| crystal | symmetry | system | method | remark | result | experiment |
|---|---|---|---|---|---|---|
| MoCo9 | P-6m2 | - | DFT-r2SCAN | - | magnetic moment per atom 1.56 μ_B/atom | - |
| CoNiCu2 | #25 | uniaxial strain ∥ [001]: +1% | DFT-PBEsol | - | magnetic moment per atom 0.50 μ_B/atom | - |
| HgZn4S3Se2 | Cm | - | DFT-PBEsol | doubtful: the gap is so narrow that the bands may be inverted | electron effective mass m* 0.07 m_0 | - |
| NaMnO2 | C2/m | on the lattice of NaNiO2 | DFT-PBE | - | max. atomic spin moment ms 3.606 μB | unstrained NaMnO2 (C2/m): ordered moment = 2.92 μB (for Mn, neutron powder diffraction) |
| ordered TiSi0.5Ge1.5 | #5 | - | DFT-PBE | - | volume per atom 15.8 Å³ per atom | - |
| ordered Ta0.75Nb0.25Ru | #139 | - | SevenNet-l3i5 (machine-learned potential) | - | volume per atom 16.1 Å³ per atom | - |
| Mg4SeTe3 | P3m1 | +1.5% biaxial strain in the (0001) plane | DFT-PBE | - | E_strained − E_unstrained 2.740 meV/atom; mean in-plane normal stress in the tension-positive convention 0.887 GPa | - |
| ordered Ge0.3Si0.7 | #160 | (0001) plane strained biaxially by -1% | PET-OMAD-S (machine-learned potential) | - | volume per atom 20.5 Å³ per atom | - |
| ordered PbZr0.5Ti0.5O3 | #99 | - | DFT-PBEsol | - | volume per atom 13.4 Å³ per atom | - |
| KLaSn2O6 | #123 | - | HSEsol | - | theoretical direct band gap 3.596 eV | - |
| ordered NiSi0.75Ge0.25 | #6 | (010) plane strained biaxially by -3.6% | DFT-PBE | doubtful | E_strained − E_unstrained 16.54 meV/atom | - |
| YNbCS | #160 | - | PET-OMat-S (machine-learned potential) | - | volume per atom 16.0 Å³ per atom | - |
| Mn3SnN | #166 | (0001) plane strained biaxially by +1% | PET-OMat-S (machine-learned potential) | doubtful | E_strained − E_unstrained 0.868 meV/atom; mean in-plane normal stress in the tension-positive convention 0.989 GPa | - |
| L12 PtNi3 | - | with the lattice vectors of PtCu3 | WC | doubtful | electronic DOS in a window of about ±0.2 eV centered on the Fermi energy 1.661 states/eV per atom; average electron speed at the Fermi level 2.312 10⁵ m/s | - |
| Ba2ZrNbO6 | #123 | input structure in space group P4/mmm | DFT-PBE | - | unit cell dimension a 4.172 Å; unit-cell parameter c 8.362 Å; mass per unit volume 6.329 g/cm^3; nearest-neighbor distance averaged over all atoms 2.243 Å; minimum distance from Nb to any other atom 2.041 Å | - |
| Pb2CGe | #156 | under 1 GPa | rev-vdW-DF2 | - | unit cell dimension a 3.596 Å; unit-cell parameter c 25.35 Å; mass per unit volume 8.755 g/cm^3; nearest-neighbor distance averaged over all atoms 2.559 Å; d_min(Ge–first shell) 2.819 Å; distance from Ge to its farthest first-shell neighbor 3.220 Å | - |
| ordered InP0.5As0.5 | #115 | - | DFT-r2SCAN | - | ΔEf -0.38 eV/atom | - |
| rock-salt HfN | Fm-3m | - | DFT-r2SCAN | - | volume per atom 11.5 Å³ per atom | volume = 11.53 Å³/atom (diffraction) |
| NbMoN2 | #164 | (11-20) plane strained biaxially by +3% | DFT-PBEsol | - | unit cell dimension a 2.919 Å; unit-cell parameter c 5.886 Å; mass per unit volume 8.519 g/cm^3; nearest-neighbor distance averaged over all atoms 2.207 Å; d_min(Mo–first shell) 2.196 Å; distance from Mo to its farthest first-shell neighbor 2.207 Å | - |
| Mo3ReS8 | - | two-dimensional (2D) nanosheet, in-plane εxx = εyy = +2% | GFN1-xTB (tight binding) | - | electronic DOS in a window of about ±0.2 eV centered on the Fermi energy 0.280 states/eV per atom; E_strained − E_unstrained 7.821 meV/atom; avg. in-plane σ2D (tension > 0) 1.968 N/m | - |
| T2-Mo5B2Si | - | - | LAK | - | electronic DOS in a window of about ±0.4 eV centered on the Fermi energy 0.572 states/eV per atom | - |
| CoNiSi4 | #129 | +3.6% shear, axes [001] and [100] | RPBE | - | electronic DOS in a window of about ±0.4 eV centered on the Fermi energy 0.225 states/eV per atom; E_strained − E_unstrained 5.227 meV/atom; shear stress τ 3.418 GPa | - |
| MoTe4Br | - | two-dimensional (2D) nanosheet, in-plane uniaxial ε = +2%, ⊥ shortest lattice translation | DFT-PBE | - | EA 3.94 eV | - |
| Hf2ZrS6 | #148 | (0001) plane strained biaxially by +2% | vdW-DF-cx | - | volume per atom 22.2 Å³ per atom | - |
| ordered Ga0.875Al0.125P | #115 | (001) plane strained biaxially by +1.2% | GFN1-xTB (tight binding) | - | volume per atom 22.6 Å³ per atom | - |
| PtPdSi | #194 | - | SevenNet-l3i5 (machine-learned potential) | - | ΔEf -0.45 eV/atom | - |
| MoRu2 | #227 | - | PET-OMAD-S (machine-learned potential) | - | volume per atom 14.5 Å³ per atom | - |
| Na5CoSO2 | #123 | (001) plane strained biaxially by -1% | MACE-MPA-0 (machine-learned potential) | without LO-TO splitting | highest optical phonon frequency at Γ 650 cm-1 | - |
| MoP | #187 | - | PET-OMAD-S (machine-learned potential) | without LO-TO splitting | highest optical phonon frequency at Γ 401 cm-1 | highest zone-centre phonon = 409 cm⁻¹ (single crystal, Raman at room temperature) |
| Pb2HgI6 | #156 | - | SevenNet-l3i5+D3(BJ) (machine-learned potential) | without LO-TO splitting | highest optical phonon frequency at Γ 125 cm-1 | - |
| Zr5Sn3 | P63/mcm | - | DFT-PBEsol | - | volume per atom 22.1 Å³ per atom | - |
| face-centered cubic Ru | - | - | DFT-PBEsol | - | Poisson's ratio νH in the Hill approximation 0.245; longitudinal sound velocity vl (polycrystalline) 7.007 km s⁻¹; polycrystalline shear wave velocity 4.071 km s⁻¹; Debye temperature from elastic constants 566.6 K | Ru (P63/mmc): longitudinal speed of sound = 6530 m/s, transverse speed of sound = 3668 m/s, or 3.668 km/s (polycrystal, 293 K), Debye temperature = 600 K (0 K); Ru (hcp, P63/mmc): Poisson's ratio = 0.25 (298 K, annealed) |